{"formula": "YB3O6", "sg": "Pbcn, no. 60", "xc": "r²SCAN+rVV10", "calculated bandgap [eV]": 6.0}
{"formula": "breithauptite (NiSb)", "sg": "P63/mmc", "case": "elements: metals", "xc": "r2SCAN", "remark": "another defect is cheaper", "minimum site-exchange energy of two unlike atoms [eV]": 4.63}
{"formula": "Ni3InN", "sg": "Pm-3m, no. 221", "xc": "r2SCAN", "K_0 [GPa]": 203}
{"formula": "Ir16ZnAl15", "sg": "Fm-3m, no. 225", "case": "H_i defect", "xc": "r2SCAN", "binding energy of an extra hydrogen atom to the host lattice [eV]": -1.57, "effective volume of one added hydrogen atom [Å^3]": 4.8, "change in the cell's net magnetic moment due to a single hydrogen interstitial [μ_B]": 0.00}
{"formula": "(101)-oriented TiWBC surface", "sg": "Cmcm, no. 63", "xc": "r2SCAN", "specific surface energy [J m-2]": 2.4}
{"formula": "Rb2ZnFe2Te4", "sg": "Ibam, no. 72", "xc": "r²SCAN+rVV10", "cell volume per atom [A^3/atom]": 31}
{"formula": "(100)-oriented La2AlRhO6 surface", "sg": "P2_1/m, no. 11", "xc": "r2SCAN", "specific surface energy [J m-2]": 1.6}
{"formula": "Lu12AuTa3O28", "sg": "P2", "case": "element: H", "xc": "r²SCANh", "average binding energy per H atom in the voids [eV]": 0.78, "volume expansion upon H insertion [%]": 2.3, "incorporated H content x (atoms/f.u.)": 2, "calculated bandgap of the H-filled structure [eV]": 3.48}
{"formula": "BaNi2B2", "sg": "Cmcm", "xc": "r2SCAN", "cell volume per atom [A^3/atom]": 16}
{"formula": "SnO", "sg": "Cmcm, no. 63", "xc": "optB86b-vdW", "cell volume per atom [A^3/atom]": 21, "experiment": "SnO (P4/nmm): volume 17.46 Å³/atom (diffraction)"}
{"formula": "(12-32)-oriented LaCuO3 surface", "sg": "R-3c, no. 167", "xc": "r2SCAN", "specific surface energy [J m-2]": 1.4}
{"formula": "Zr3SiN", "sg": "Cmcm", "xc": "r2SCAN", "K_0 [GPa]": 170}